Simulation summary

Q: What does GFN1-xTB (tight binding) give for HfZr3S2Se6 [Pm] (+1.5% uniaxial strain along [010]) (remark: doubtful: it relaxed to a cell whose proportions differ from the given one's by over 8%)?
A: The volume is 24.2 Å³/atom.

Q: What does PBE give for cubic spinel cupric chromite (-0.75% biaxial strain in the (111) plane) (remark: doubtful)?
A: The density of states within about 0.4 eV of the Fermi level is 0.512 states/eV per atom and the spin polarisation near the Fermi level is 98.74 %.

Q: What does PBEsol give for WCr₂B₃ [Amm2] (+2% biaxial strain in the (001) plane)?
A: The density of states within about 0.4 eV of the Fermi level is 0.681 states/eV per atom, the energy relative to the unstrained cell is 13.33 meV/atom and the mean in-plane stress, positive in tension is 11.75 GPa.

Q: What does PET-OMAD-S+D3(BJ) (machine-learned potential) give for ordered NaAlS₀.₅Se₁.₅ [P3m1] (remark: without LO-TO splitting)?
A: The highest zone-center phonon frequency is 616 cm-1.

Task: estimate the r2SCAN result for MgZnSiO₄ [C2/m] (-3% uniaxial strain along [010], other dimensions held) (remark: doubtful).
Answer: hole mass (harmonic mean over directions) 1.587 m_e

Task: estimate the PBE+D3(BJ) result for tetragonal BiOBr [P4/nmm] (+2.4% biaxial strain in the (001) plane).
Answer: static dielectric constant 76.1

Q: What does B3PW91 give for LaInTe₃ [P3m1]?
A: The calculated smallest direct gap is 1.460 eV.

Q: What does r2SCAN give for SiGa [Pm-3m] (remark: doubtful: it includes the strain energy of another functional's geometry)?
A: The formation energy is 0.55 eV/atom.

Q: What does PBEsol give for MnP-type PdSi [Pnma] (+1.6% biaxial strain in the (010) plane)?
A: The density of states within about 0.2 eV of the Fermi level is 0.267 states/eV per atom, the energy relative to the unstrained cell is 3.112 meV/atom and the mean in-plane stress, positive in tension is 1.796 GPa.

Q: What does PBE give for AgLiTa₂O₆ [R3] (on the lattice of NaLiTa2O6) (remark: doubtful)?
A: The hole mass (harmonic mean over directions) is 1.945 m_e.

Q: What does PBE give for ZrWGe [P3m1]?
A: The resistivity times mean free path, ρλ (mean over directions) is 17.71 10⁻¹⁶ Ω m², the resistivity times mean free path, ρλ (in the basal plane) is 15.28 10⁻¹⁶ Ω m², the resistivity times mean free path, ρλ (along c) is 26.00 10⁻¹⁶ Ω m², the Poisson's ratio (Hill average) is 0.389, the longitudinal speed of sound in a polycrystal is 4.305 km/s and the transverse speed of sound in a polycrystal is 1.839 km/s.

Q: What does MACE-MPA-0 (machine-learned potential) give for rhombohedral Ba₂BiSbO₆ (+1.6% biaxial strain in the (10-10) plane)?
A: The lowest optical phonon at the zone centre (negative if imaginary) is 56.47 cm⁻¹.

Task: estimate the PBE+D3(BJ) result for AsF₅ (arsenic(V) fluoride) [I4/m] (+1.6% biaxial strain in the (001) plane) (remark: doubtful).
Answer: volume 14.1 Å³/atom
When unstrained AsF5 (P63/mmc) is measured, the volume is 15.42 Å³/atom (diffraction).

Q: What does WC give for ordered Sc₀.₅In₀.₅N [C2/m] (+1.6% biaxial strain in the (001) plane)?
A: The hole mass (harmonic mean over directions) is 0.546 m_e.

Q: What does AM05 give for MoVN2 [P-6m2]?
A: The density of states within about 0.2 eV of the Fermi level is 0.385 states/eV per atom and the mean Fermi velocity is 3.801 10⁵ m/s.

Task: estimate the LDA result for Pb₂SnHg₂S₅ [R3m].
Answer: volume 22.7 Å³/atom